First-principles data

PBE+D3(BJ) run on ordered SnS1.5Se0.5 [Pmc21], atomically thin sheet, 2 layers (remark: doubtful) finished: IP = 6.42 eV
r2SCAN run on 2H-TaS2, atomically thin sheet, 2 layers finished: density of electronic states g(E) within roughly 0.2 eV on either side of the Fermi level = 0.726 states/eV per atom
PBE run on aluminum oxide Al2O3 [Pnnm], substitutional P impurity at the O site (P_O) (2-fold site), 8.33% P finished: total spin moment ms of the cell = 1 μ_B, maximum site-projected spin moment = 0.346 μ_B
SCAN run on Ga2AlAsSb2(100) slab [Imm2], 8.6 Å film finished: IP = 4.85 eV
PBE run on TiMoSi4 [F222], (110) surface, 6.1 Å film finished: specific surface energy = 2.29 J m-2
PBE run on Pt-Ni-Al compound PtNiAl3 [P3m1], (11-20)-oriented surface, 8.3 Å film finished: specific surface energy = 1.49 J m-2
WC run on Sb2Se2Te, neutral Se vacancy defect (Vac_Se) (3-fold site) in a sheet, under -1.5% of biaxial strain in its plane, 35-atom cell (remark: doubtful) finished: EA = 4.60 eV
PBEsol run on awaruite (Ni3Fe), (111)-oriented surface, 6.1 Å film finished: theoretical band gap = 0.00 eV
PET-MAD-S 1.6+D3(BJ) (machine-learned potential) run on Ta3NbP4 [C2] finished: heat of formation = -1.08 eV atom⁻¹
PBE run on ordered Sn0.5Si0.5O2(100) slab [Pmn21], 6.0 Å film finished: IP = 7.50 eV
r2SCAN run on PtGe2 [Pnnm] finished: lattice constant a = 5.761 Å, b = 6.215 Å, unit-cell parameter c = 2.971 Å [expt.: a = 5.779, b = 6.197, c = 2.914 Å (diffraction, on the paper's own axes)]
LDA run on lanthanum titanium molybdenum nitride La2TiMoN4 [P-6m2], neutral Mo vacancy defect (Vac_Mo), 32-atom cell finished: density of electronic states g(E) within roughly 0.4 eV on either side of the Fermi level = 0.365 states/eV per atom